With DFT-r2SCAN, we obtain for NiGe2 [C2/m] (+1.5% uniaxial strain parallel to [100]) a largest Ni–ligand distance in the first coordination shell of 2.593 Å and an average transverse strain of -0.471 %.
With DFT-HSE06, we obtain for Nb3Mo2Al [P4/mmm] a density of states within about 0.2 eV of the Fermi energy of 0.376 states/eV per atom, a G_VRH of 87.62 GPa, an E_Hill of 229.4 GPa, an elastic tensor component C11 of 365.5 GPa, an elastic tensor component C12 of 123.8 GPa and an elastic tensor component C13 of 130.2 GPa.
Calculations on TiAg [Fd-3m] with SCAN yield a density of states within about 0.4 eV of the Fermi energy of 0.976 states/eV per atom, a DOS spin polarization near EF of 22.83 % and a largest local magnetic moment (spin contribution) of 1.254 μB.
With DFT-PBEsol, we obtain for LaNiSb [P63/mmc] (under biaxial strain of +1.2% in the (10-10) plane) a mean atomic volume of 23.2 Å³/atom.
With DFT-PBEsol, we obtain for CoAgNi5 [R3m] (in the CoAgCu5 lattice) a mean nearest-neighbour distance of 2.491 Å and an average distance from the Ni site to its 12 nearest neighbors of 2.564 Å.
With PBEsol+DMFT, we obtain for CaCuO2 [Cmmm] (under biaxial strain of -3% in the (010) plane) a largest paramagnetic-state d-shell local moment at long times of 0.768 μB and a largest instantaneous d-shell magnetic moment of 0.911 μB.
Calculations on Hf3Zr2Se7Te3 [P3m1] with DFT (LDA) (remark: doubtful: it includes the strain energy of another functional's geometry) yield an enthalpy of formation of -1.17 eV/atom.
With DFT-PBEsol, we obtain for FeCo2InN [P4/mmm] an elastic tensor component C13 of 124.0 GPa, an elastic tensor component C33 of 334.9 GPa, an elastic tensor component C44 of 79.04 GPa, a largest local magnetic moment (spin contribution) of 1.539 μB, a ν_VRH of 0.295 and a polycrystalline longitudinal sound velocity of 5.986 km s⁻¹.
Calculations on Au8In2SnPbSb4 [Cmmm] ([100], [010] shear strain component = +3%) with HSEsol+SOC yield a calculated band gap of 0.00 eV.
With DFT-PBEsol, we obtain for Ca5Ga4Ge [P4/mmm] a mean atomic volume of 23.5 Å³/atom.
Calculations on Mg2Cd5Te7 [R3m] (under biaxial strain of +2.25% in the (0001) plane) with DFT-HSE06 yield a calculated band gap of 1.65 eV.
With DFT-HSE06, we obtain for hcp Ga [P63/mmc] a density of states within about 0.2 eV of the Fermi energy of 0.380 states/eV per atom and a Fermi-surface average of vF of 16.64 10⁵ m/s.
Calculations on YLuCl2Br4 [C2] (under biaxial strain of +1.5% in the (001) plane) with rev-vdW-DF2 yield a mean atomic volume of 33.3 Å³/atom.
With BEEF-vdW, we obtain for C10H8N2 [P21/c] a mean atomic volume of 11.6 Å³/atom. In the lab, C10H8N2 (P21/c) shows a volume of 10.67 Å³/atom (100 K, diffraction).
With PBEsol+DMFT, we obtain for MgCoIrSn [F-43m] (under biaxial strain of +1.5% in the (110) plane) a calculated band gap of 0.00 eV.
Calculations on U2RuGa8 [P4/mmm] (+0.8% uniaxial strain along [001]) with DFT-r2SCAN (remark: not the ground state) yield a density of states within about 0.4 eV of the Fermi energy of 0.528 states/eV per atom and a DOS spin polarization near EF of 19.72 %.
With DFT-PBEsol, we obtain for CoPt3 [I4/mmm] a calculated band gap of 0.00 eV.
With PET-OMAD-S+D3(BJ) (machine-learned potential), we obtain for AuS2Cl [C2221] (+1% strain along the [100] axis, no transverse cell relaxation) (remark: doubtful: it relaxed to a cell whose proportions differ from the given one's by over 8%) an E_strained − E_unstrained of 0.842 meV atom⁻¹ and a uniaxial stress σ (positive in tension) of 1.203 GPa.
Calculations on C14H20CuF12N2O2 [P2/c] with BEEF-vdW (remark: doubtful: it includes the strain energy of another functional's geometry) yield an enthalpy of formation of -0.67 eV/atom.
Calculations on In3GaS4Te2 [Cm] (at 3 GPa) with DFT-PBEsol (remark: doubtful: the average over energy may be far from the value at the Fermi level itself, and can even change the other way) yield a density of states within about 0.2 eV of the Fermi energy of 0.080 states/eV per atom.
With r2SCAN+rVV10, we obtain for Rh4NiAl5 [P4/mmm] an enthalpy of formation of -1.05 eV/atom.
Calculations on PtCo2Ge4 [R-3m] with MACE-MPA-0 (machine-learned potential) yield a G_VRH of 47.15 GPa, an E_Hill of 127.9 GPa, an elastic tensor component C11 of 178.1 GPa, an elastic tensor component C12 of 129.3 GPa, an elastic tensor component C13 of 113.3 GPa and an elastic tensor component C33 of 284.2 GPa.
Calculations on CrTa2Se4 [C2/m] with DFT-r2SCAN yield a net magnetization of 0.47 μB per atom.
With DFT-r2SCAN, we obtain for gamma-Ni2SiO4 (under biaxial strain of +3% in the (001) plane) a mean atomic volume of 9.6 Å³/atom. As measured, unstrained Ni2SiO4 (Fd-3m) has a volume of 9.30 Å³/atom (296 K, diffraction).